* HfTaZn2 in P4/mmm, No. 123: optB88-vdW volume 16.7 Å³/atom
* SrPtSn3 in Fmm2, No. 42: PET-MAD-S 1.6 (machine-learned potential) volume 26.3 Å³/atom
* PtN2 in Pa-3, No. 205: DFT-LDA volume 8.9 Å³/atom
* Rb3AuI2 in Immm: GGA-PBEsol volume 46.1 Å³/atom
* Nb5Mo3 in P4/mmm, No. 123: vdW-DF3-opt1 volume 16.7 Å³/atom
* Hg3Se2Te in C222, No. 21: r²SCAN volume 31.5 Å³/atom
* Si3C in P-4m2, No. 115, +0.8% biaxial strain in the (001) plane: GGA-PBEsol volume 14.7 Å³/atom
* TaAlCu4 in F-43m, No. 216: PET-OMat-S (machine-learned potential) volume 13.4 Å³/atom
* InZn in C2/m, No. 12: GGA-PBEsol volume 20.1 Å³/atom
* AgCuCdGeS4 in I-4, No. 82: rSCAN volume 21.3 Å³/atom
* Ti6PtAs2 in P-62m, No. 189: HSE volume 16.1 Å³/atom
* Ca2BiIO6 in R3: LC-ωPBE volume 16.0 Å³/atom
* B1 KBr: PET-OMAD-S (machine-learned potential) volume 35.1 Å³/atom; vs expt.: volume = 35.94 Å³/atom (diffraction)
* Hf2MoSiC4 in P3m1, No. 156, +1.5% uniaxial strain along [1-100]: AM05 volume 13.5 Å³/atom
* ScHf2Pt3 in P4/mmm: HSE volume 18.6 Å³/atom
* CsRbNaAlH6 in F-43m, No. 216, +0.5% biaxial strain in the (001) plane: PET-MAD-S 1.6 (machine-learned potential) volume 15.2 Å³/atom
* ordered Lu2S2Te0.5Se0.5 in C2/m, No. 12: HISS+SOC volume 27.1 Å³/atom
* NaLaScNbO6 in R3: optB88-vdW volume 13.7 Å³/atom
* Sr2CaTe3 in P-3m1, No. 164: GGA-PBEsol volume 34.5 Å³/atom
* AgSn2 in Fm-3m, -0.8% biaxial strain in the (111) plane: HSEsol volume 24.6 Å³/atom
* ferroelectric orthorhombic HfO2, at 10 GPa: r²SCAN volume 10.5 Å³/atom; vs expt.: HfO2 (P21/c) at ambient pressure: volume = 11.53 Å³/atom (diffraction)
* B2NP in Pmn2_1, No. 31, -2.25% uniaxial strain along [010]: GFN1-xTB (tight binding) volume 8.7 Å³/atom
* ordered Mg0.25Cd0.25Zn0.5Te in I-42m, No. 121: GGA-PBEsol volume 30.7 Å³/atom
* HfTiZnIn in P4mm: rev-vdW-DF2 volume 18.5 Å³/atom
* ordered Hf0.5Zr0.5S2 in P2/m, No. 10: rVV10 volume 23.2 Å³/atom
* rock salt AlN, -1% biaxial strain in the (110) plane: PET-OMAD-S+D3(BJ) (machine-learned potential) volume 8.0 Å³/atom; vs expt.: unstrained AlN (P63mc): volume = 10.43 Å³/atom (diffraction)
* Mg5PdSn in P4/mmm, No. 123: revTPSS volume 21.1 Å³/atom
* RuGaGe in F-43m, No. 216: GGA-PBEsol volume 16.6 Å³/atom
* ordered Sc0.75Al0.25N in Pm-3m, No. 221, at 5 GPa: SOGGA11 volume 10.5 Å³/atom
* Y3AlO in Pm-3m, No. 221: MACE-MPA-0 (machine-learned potential) volume 21.6 Å³/atom
* CdS in P3_221, No. 154: rev-vdW-DF2 volume 21.7 Å³/atom; vs expt.: CdS (F-43m): volume = 24.81 Å³/atom (diffraction)
* Ga3AlPBi2As in Pmm2: PET-MAD-S 1.6 (machine-learned potential) volume 26.5 Å³/atom